DFT results

Within r2SCAN meta-GGA, HfZrAu (P4/mmm) is found to have a volume of 20.7 Å³/atom.
Within r2SCAN meta-GGA, KNa2PO2S2 (C2) is found to have a volume of 19.6 Å³/atom.
Within r2SCAN meta-GGA, Y2PtCu (P21/m) is found to have a volume of 21.9 Å³/atom.
Within r2SCAN meta-GGA, Ca3AuGa3 (C2/m) is found to have a volume of 24.1 Å³/atom.
Within r2SCAN meta-GGA, Hf4Fe3Ni (Pmmm) is found to have a volume of 15.7 Å³/atom.
Ti3S (I-4) was studied in r2SCAN meta-GGA, where its volume equals 14.9 Å³/atom.
Within r2SCAN meta-GGA, ZrPtCuAl (F-43m) is found to have a volume of 15.9 Å³/atom.
Mg5ZnSn4 (P4/mmm) was studied in r2SCAN meta-GGA, where its volume equals 22.5 Å³/atom.
Li2MnN2 (P-3m1) was studied in r2SCAN meta-GGA, where its volume equals 8.2 Å³/atom.
Within r2SCAN meta-GGA, La2PH3 (P-3m1) is found to have a volume of 16.4 Å³/atom.
Within r2SCAN+rVV10, Cs2CdZn2S4 (C2/m) is found to have a volume of 25.5 Å³/atom.
RbK2PrV2O8 (P-3m1) was studied in r2SCAN meta-GGA, where its volume equals 17.7 Å³/atom.
Y3Mg3Rh2Cu (P-62m) was studied in r2SCAN meta-GGA, where its volume equals 20.7 Å³/atom.
Within r2SCAN+rVV10, CsGeICl2 (Cm) is found to have a volume of 35.5 Å³/atom.
YCu3Rh4O12 (Im-3) was studied in r2SCAN meta-GGA, where its volume equals 10.2 Å³/atom.
Within r2SCAN meta-GGA, Ra2CaSeO6 (Fm-3m) is found to have a volume of 14.4 Å³/atom.
Within r2SCAN+U+rVV10, SrMn5Cl12 (C2/m) is found to have a volume of 24.1 Å³/atom.
PbMnI4 (C2/m) was studied in r2SCAN+U+rVV10, where its volume equals 38.5 Å³/atom.
Within r2SCAN+rVV10, Sc2SbTe (P4/mmm) is found to have a volume of 25.1 Å³/atom.
Within r2SCAN meta-GGA, Rb6Hg3F14 (P3) is found to have a volume of 22.2 Å³/atom.
Ca3Ni2Pt7 (R-3m) was studied in r2SCAN meta-GGA, where its volume equals 17.5 Å³/atom.
Within r2SCAN meta-GGA, Sr5Ag4Zn (P4/mmm) is found to have a volume of 29.5 Å³/atom.
CaYb(CN2)Br2 (Cm) was studied in r2SCAN meta-GGA, where its volume equals 20.0 Å³/atom.
Ni3GeSe5 (P2/m) was studied in r2SCAN meta-GGA, where its volume equals 17.8 Å³/atom.
Sc4CS (C2/m) was studied in r2SCAN meta-GGA, where its volume equals 19.6 Å³/atom.
Within r2SCAN meta-GGA, PdAgZnGa (F-43m) is found to have a volume of 15.0 Å³/atom.
Ag2Zn2Sn (P4/mbm) was studied in r2SCAN meta-GGA, where its volume equals 18.2 Å³/atom.
K3Y2PuS6 (C2/m) was studied in r2SCAN+rVV10, where its volume equals 25.9 Å³/atom.
Within r2SCAN+rVV10, Ba2CaSn2Sb4 (C2/m) is found to have a volume of 33.8 Å³/atom.
Within r2SCAN meta-GGA, Pt8Cu2In (C2/m) is found to have a volume of 15.0 Å³/atom.
PdAgAu2 (P4/mmm) was studied in r2SCAN meta-GGA, where its volume equals 16.7 Å³/atom.
Within r2SCAN meta-GGA, MgP4 (P4_12_12) is found to have a volume of 19.7 Å³/atom. In experiments on MgP4 (P21/c), the volume is 19.46 Å³/atom (diffraction).